A (110) slab of sphalerite (ZnS) (9.6 Å thick layer) was studied in DFT (r2SCAN), where its VBM depth below vacuum equals 6.34 eV. As measured, the (110) surface of ZnS (F-43m) has an ionisation energy of 7.5 eV ((110) face, photoemission).
The (001) surface of ZrTiO4 (P2/c) (10.2 Å film) was studied in DFT (PBEsol), where its VBM depth below vacuum equals 6.16 eV.
A 2D form of ordered SnSe1.25S0.75 (Cm) (3 ML) was studied in r2SCAN+D3(BJ)-ATM (remark: doubtful), where its VBM depth below vacuum equals 6.32 eV.
Within HSE06@PBE, the (100) surface of AgAuS (Cmcm) (8.9 Å film) is found to have a VBM depth below vacuum of 6.01 eV.
Within DFT-LDA, a 2D form of BiSbTe3 (Cm) (2 ML) is found to have a VBM depth below vacuum of 4.87 eV.
Within PW91, a sheet of Ga2SeS (remark: doubtful) is found to have a VBM depth below vacuum of 5.90 eV.
Within DFT (PBE), a substitutional indium impurity at the tin site in a sheet of SnZnS2 (11.1% In doping) (remark: doubtful) is found to have a VBM depth below vacuum of 5.60 eV.
Within PBE+D3(BJ), a (010) slab of In4AlGaAs6 (Cm) (18.9 Å thick layer) is found to have a VBM depth below vacuum of 4.80 eV.
Within DFT-LDA, a sheet of BP (Fmm2) (2 layers) is found to have a VBM depth below vacuum of 5.07 eV.
Within DFT (PBEsol), a 2D form of BiSbSTe2 (remark: doubtful) is found to have a VBM depth below vacuum of 4.92 eV.
Within DFT (PBE), the (11-20) surface of GeSiCSn (R3m) (7.5 Å film) is found to have a VBM depth below vacuum of 4.40 eV.
Within DFT (r2SCAN), a (110)-cut slab of HfSnS4 (approximately 8 Å thick, {100} in cubic notation, with tellurium replacing the outermost sulfur) is found to have a VBM depth below vacuum of 5.79 eV.
A (11-20) slab of Al3PAs2 (P3m1) (7.9 Å thick layer) was studied in r2SCAN+D3(BJ), where its VBM depth below vacuum equals 5.77 eV.
Within DFT (PBE), a (11-20) slab of wurtzite AlN (6.2 Å thick layer) is found to have a VBM depth below vacuum of 5.82 eV. In the lab, AlN (P63mc) shows an ionisation energy of 9.5 eV (air-exposed epitaxial film, unchanged after sputter and anneal, synchrotron ARUPS).
A sheet of As2Se3 (P21/c) (1 layer) was studied in PBE+D3(BJ), where its VBM depth below vacuum equals 5.24 eV.
A (110) slab of tiemannite (HgSe) (11.1 Å thick layer) was studied in hybrid DFT (HSE06), where its VBM depth below vacuum equals 5.83 eV. In the lab, HgSe (F-43m) shows an ionisation energy of 5.8 eV (photoelectric threshold).
The (010) surface of AlBN2 (Pmc21) (20.1 Å film) was studied in DFT (r2SCAN), where its VBM depth below vacuum equals 5.38 eV.
Within DFT-LDA, a 2D form of MoSSe (Pnma) (2 ML) is found to have a VBM depth below vacuum of 5.48 eV.
Within HSE06@PBE, a 2D form of InAlGaSe2S (remark: doubtful) is found to have a VBM depth below vacuum of 6.28 eV.
A 2D form of 2H-WTe2 (1 monolayer) was studied in DFT-LDA, where its VBM depth below vacuum equals 4.96 eV.
Within PBEsol+D3(BJ), the (11-20) surface of Ga2NAs (P3m1) (5.4 Å film) is found to have a VBM depth below vacuum of 5.05 eV.
Within DFT (r2SCAN), a sheet of Ga3Te2Se is found to have a VBM depth below vacuum of 5.40 eV.
Within PBEsol+D3(BJ), a (010) slab of Ag3In2BiO6 (C2/m) (5.1 Å thick layer) is found to have a VBM depth below vacuum of 4.79 eV.
A (001) slab of cristobalite-type GeO2 (P41212) (9.0 Å thick layer) was studied in vdW-DF, where its VBM depth below vacuum equals 8.02 eV.